Computed values

Q: What does r2SCAN meta-GGA give for Pt2Au3 (R-3m)?
A: The volume per atom is 17 Å^3/atom.

Task: estimate the r2SCAN+U result for LiMnAsO4 (Pnma).
Answer: D_calc 4.10 g/cc and energy above the convex hull of competing phases -5 meV/atom

Task: estimate the r2SCAN meta-GGA result for Ag2MgSiSe4 (Pc).
Answer: shear modulus 15 GPa and modulus of elasticity 40 GPa

Q: What does r2SCAN meta-GGA give for the (11-2) surface of Pd13Si2 (P-1)?
A: The surface energy γ is 1.4 J m⁻².

Task: estimate the r2SCAN meta-GGA result for HgInPSe (No. 31).
Answer: enthalpy of formation -0.3 eV per atom

Q: What does RPBE give for the (11-2) Ni3Ir7 surface (No. 12)?
A: The H adsorption energy (RPBE) is -0.45 eV, the E_ads of CH3 (RPBE) is 0.61 eV and the DFT-RPBE adsorption energy of atomic hydrogen minus that of CH3 is -1.06 eV.

Q: What does optB88-vdW give for InGe6Te8 (No. 148)?
A: The enthalpy of formation is 0.0 eV per atom.

Task: estimate the r2SCAN meta-GGA result for the (001) LiScO2 surface (No. 141).
Answer: r2SCAN-calculated energy of nondissociative adsorption of H2 -0.10 eV

Q: What does r2SCAN+rVV10 give for CdC4HO4N3·2H2O (P21/c)?
A: The volume per atom is 10 Å^3/atom.
Experiment gives CdC4HO4N3·2H2O (P21/c) a volume of 10.47 Å³/atom (298 K, diffraction).

Q: What does r2SCAN meta-GGA give for CsPrS2 (No. 166)?
A: The depth of the hole polaron level is 0.55 eV and the energy gain upon hole self-trapping is 0.12 eV.

Task: estimate the the study of adsorption in HSE06 (starting from r2SCAN's structures) result for the (10-10) delta′-NbN surface.
Answer: hydrogen adsorption energy calculated with the HSE06 hybrid functional -1.04 eV, sulfur adsorption energy calculated with the HSE06 hybrid functional -2.95 eV and E_ads(H) − E_ads(S) (HSE06) 1.91 eV

Q: What does r2SCAN meta-GGA give for ScMnOs (No. 74)?
A: The D_calc is 9.87 g/cc, the atomisation energy per atom is 5.49 eV per atom and the DOS(E_F) is 0.60 per eV per atom.

Task: estimate the a search for surface states (r2SCAN+rVV10) result for BaCu2S2 (I4/mmm) (remark: may differ on a face or cut of like energy).
Answer: surface band gap (semilocal DFT) 0.28 eV

Q: What does r2SCAN meta-GGA give for the (110) SrCu9Si4 surface (No. 140)?
A: The WF is 3.3 eV.

Task: estimate the GGA-PBEsol result for the (041) CrB-type HfAl surface.
Answer: surface energy γ 2.0 J m⁻²

Task: estimate the HSE06 hybrid DFT result for Ca3Sn2O7 (No. 36).
Answer: computed E_g (direct) 4.48 eV and bandgap calculated with spin–orbit coupling (SOC) 4.45 eV